Calculated properties

According to vdW-DF-cx, In2Pt2CdMg (space group P-4m2, tetragonal) has a near-Fermi-level density of states (DOS, window half-width ≈ 0.2 eV) of 0.407 states/eV per atom. According to r2SCAN meta-GGA, Pt5TiP (space group P4/mmm, tetragonal) has an enthalpy of formation of -0.73 eV per atom. According to TASK, TiAg2MgSe4 (space group I-4, tetragonal) (remark: doubtful) has an electron effective mass m* of 1.27 m0. According to MS-PBEl, PbFe2S4 (space group I4/m) has a reciprocal of the direction-averaged inverse hole effective mass of 0.811 m0 and a max. atomic spin moment m_s of 3.373 μB. According to r2SCAN meta-GGA, Sc2S3 (scandium sesquisulfide) (space group C2/m, monoclinic) (under uniaxial strain of -1.5% in the [010] direction) (remark: without LO-TO splitting) has a highest phonon wavenumber at q = 0 (without LO–TO splitting) of 379 cm⁻¹. According to DFT (PBEsol), AuAg3CsRbSb2 (space group Cm, monoclinic) has an electron effective mass m* of 0.31 m0. At the DFT-LDA level, Al2CuIr (space group Fm-3m, cubic) (remark: without LO-TO splitting) shows a highest phonon wavenumber at q = 0 (without LO–TO splitting) of 326 cm⁻¹. At the r²SCAN+rVV10 level, Ag2Rh (space group I4/mmm, tetragonal) shows a near-Fermi-level density of states (DOS, window half-width ≈ 0.2 eV) of 0.682 states/eV per atom, a Fermi velocity averaged over the Fermi surface of 4.974 10⁵ m/s, a DOS spin polarization near E_F of -50.21 % and a max. atomic spin moment m_s of 0.819 μB. At the PET-OMat-S (machine-learned potential) level, Ni8Pd3Co (space group C2/m, monoclinic) shows an enthalpy of formation of 0.04 eV per atom. At the r2SCAN meta-GGA level, Ga2SeTe2 (space group Imm2) (+3% biaxial strain in the (001) plane) shows a total energy per atom referenced to zero strain of 10.36 meV atom⁻¹ and an average in-plane stress (tensile positive) of 1.731 GPa. According to DD-RSH-CAM, Ba3As2 (tribarium diarsenide) (space group P-3m1, trigonal) has a computed electronic band gap of 0.97 eV. According to SevenNet-0 (machine-learned potential), MnBeGeSiAs4 (space group I-4) (remark: without LO-TO splitting) has a highest phonon wavenumber at q = 0 (without LO–TO splitting) of 420 cm⁻¹. At the HSE06 hybrid DFT level, LuYH4 (space group P4/mmm, tetragonal) (1/1 superlattice) shows a near-Fermi-level density of states (DOS, window half-width ≈ 0.4 eV) of 0.176 states/eV per atom, a Hill-averaged shear modulus G_H of 61.15 GPa, a VRH-averaged elastic modulus E of 149.5 GPa, a ν_VRH of 0.222, a polycrystalline longitudinal sound velocity of 5.063 km s⁻¹ and a v_t (polycrystal) of 3.026 km s⁻¹. According to RS-DDH, 4H-carborundum ([0001], [1-100] shear strain component = +3%) has a computed lowest direct band-gap energy E_dir of 4.420 eV. Experimentally, unstrained SiC (cubic, F-43m) has a smallest direct gap of 6.0 eV (300 K). According to r2SCAN meta-GGA, HgAg2SiS3Se (space group Cm, monoclinic) has an enthalpy of formation of -0.40 eV per atom. At the DFT (PBEsol) level, Pb6SSe3Te2 (space group C2/m, monoclinic) (remark: doubtful: the gap is so narrow that the bands may be inverted) shows an electron effective mass m* of 0.12 m0. At the DFT (PBEsol) level, Mg2SiGeSe6 (space group R3, rhombohedral) shows a bulk elastic modulus of 64 GPa. At the PET-OMat-S+D3(BJ) (machine-learned potential) level, NaH2N (space group P-421m) (-1.5% biaxial strain in the (001) plane) shows a total energy per atom referenced to zero strain of 0.913 meV atom⁻¹ and an average in-plane stress (tensile positive) of -1.012 GPa. At the DFT (PBEsol) level, TeO2 (space group Fdd2) (+1% uniaxial strain along [010]) (remark: doubtful: it relaxed to a cell whose proportions differ from the given one's by over 8%) shows a volume per atom of 15.5 Å^3/atom. Experiment gives unstrained TeO2 (P41212) a volume of 14.70 Å³/atom (diffraction). At the HSE06 hybrid DFT level, AuNa2H5 (space group I4mm, tetragonal) shows a volume per atom of 12.7 Å^3/atom. According to DFT-LDA, TiTaZnC (space group R3m) (remark: doubtful: it includes the strain energy of another functional's geometry) has an enthalpy of formation of -0.49 eV per atom. According to r2SCAN meta-GGA, AlCdAsS (space group R3m, rhombohedral) (remark: without LO-TO splitting) has a highest phonon wavenumber at q = 0 (without LO–TO splitting) of 415 cm⁻¹. At the DFT-LDA level, Rh7Ir (space group Fm-3m, cubic) shows a near-Fermi-level density of states (DOS, window half-width ≈ 0.2 eV) of 1.290 states/eV per atom. According to r²SCAN+D3(BJ), RbScC2O6 (space group R-3) has a computed electronic band gap of 3.92 eV. According to PBEsol on HSE06 bands with spin–orbit coupling, Pt2Zr2GeSi (space group R3m, rhombohedral) has a 300 K electron mobility averaged over x, y and z of 59.05 cm2/V·s, an electron mobility perpendicular to the c axis at 300 K of 59.53 cm2/V·s, an electron mobility along the c axis at 300 K of 58.09 cm2/V·s, a hole mobility μ_h at 300 K (averaged over directions) of 141.8 cm2/V·s, a hole mobility within the (001) plane at 300 K of 142.7 cm2/V·s and a mobility of holes in the c direction at 300 K of 139.8 cm2/V·s. At the PET-OMat-S (machine-learned potential) level, ordered Ta0.4Nb0.6N (space group P-6m2, hexagonal) shows a bulk elastic modulus of 328 GPa. At the rVV10 level, orthorhombic Sb2Se3 (space group Pnma) (-3% biaxial strain in the (010) plane) (remark: without LO-TO splitting) shows a highest phonon wavenumber at q = 0 (without LO–TO splitting) of 202 cm⁻¹. In the lab, unstrained Sb2Se3 (orthorhombic Pbnm, Pnma) shows a highest zone-centre phonon of 213.3 cm⁻¹ (single crystal, Raman spectroscopy). According to HISS, Zr4AgIn (space group P2/m) has a near-Fermi-level density of states (DOS, window half-width ≈ 0.4 eV) of 0.578 states/eV per atom. According to DFT (PBEsol), Hg5CdS2Se4 (space group P1, triclinic) (remark: without LO-TO splitting) has a highest phonon wavenumber at q = 0 (without LO–TO splitting) of 265 cm⁻¹. At the r²SCAN-L level, hexagonal iron monogermanide (space group P6/mmm, hexagonal) shows a near-Fermi-level density of states (DOS, window half-width ≈ 0.2 eV) of 0.728 states/eV per atom, a DOS spin polarization near E_F of -31.72 % and a max. atomic spin moment m_s of 1.534 μB. In the lab, it shows an ordered moment of 1.67 μB (hexagonal, for Fe, 4.2 K). At the MS-B86bl level, HfGeO4 (hafnium germanate) (space group Cmmm, orthorhombic) (under 10 GPa) shows a volume per atom of 10.6 Å^3/atom. As measured, HfGeO4 (I41/a) at ambient pressure has a volume of 10.34 Å³/atom (diffraction). At the DFT (PBEsol) level, ZnHg2CdS4 (space group Cm, monoclinic) shows an enthalpy of formation of -0.45 eV per atom.